crystal	symmetry	observed	functional	remark	result
RbNpSbO6	Imma	-	r2SCAN+U	-	average Bader volume per Rb atom 30.6 Å³; average Bader volume per Np atom 14.0 Å³; average Bader volume per Sb atom 8.9 Å³; average Bader volume per O atom 16.1 Å³
tetragonal Na2BaTa2O7	I4/mmm, #139	-	r2SCAN shifted to the HSE06 gap	-	ordinary refractive index at 589 nm 1.99; c-axis refractive index at 589 nm 2.04
monoclinic manganese titanate (MnTiO3)	C2/m, #12	-	r2SCAN+U shifted to the HSE06 gap	-	lowest photon energy with direct absorption coefficient α_dir ≥ 1 μm⁻¹ 4.03 eV; calculated energy difference ΔE (absorption onset minus band gap) 0.30 eV; lowest photon energy with direct absorption coefficient α_dir ≥ 10 μm⁻¹ 4.26 eV; optical absorption coefficient for vertical transitions at a wavelength of 589 nm 0.00 per μm; ideal solar cell efficiency for a 0.5 μm thick absorber with direct absorption only 0.1 %
orthorhombic LaCuS2	Pnma, #62	-	r2SCAN	-	average Bader volume per La atom 21.4 Å³; average Bader volume per Cu atom 13.9 Å³; average Bader volume per S atom 29.1 Å³
orthorhombic Sc6Zn5Ge	Cmmm, #65	-	r2SCAN	-	optical dielectric constant (real part, 633 nm) 0.61; imaginary part of the relative permittivity at 633 nm 22
tetragonal YB2C2	I4/mcm, #140	YB2C2 (P4/mbm): Debye temperature 680 K (polycrystal, calorimetric, T^3 term of the heat capacity)	r2SCAN	metallic, and in good metals electrons carry most of the heat	carrier thermal conductivity at room temperature according to the Wiedemann–Franz law 49 W/(m K); bulk modulus divided by modulus of rigidity 1.49; compressional wave velocity 8.92 km/s; speed of sound (transverse waves) 5.31 km/s; mean sound velocity vm 5.88 km/s; Debye temperature θD 806 K; theoretical minimum κL 2.3 W/(m K)
monoclinic Mn2HfF8	C2/m, #12	-	r2SCAN+U	-	spacing between the uppermost valence band and the next one of like spin 0.14 eV
cubic Al3Si	Pm-3m, #221	-	r2SCAN	metallic, and in good metals electrons carry most of the heat	carrier thermal conductivity at room temperature according to the Wiedemann–Franz law 150 W/(m K); bulk modulus divided by modulus of rigidity 3.92; compressional wave velocity 6.34 km/s; speed of sound (transverse waves) 2.77 km/s; mean sound velocity vm 3.12 km/s; Debye temperature θD 375 K; theoretical minimum κL 1.1 W/(m K)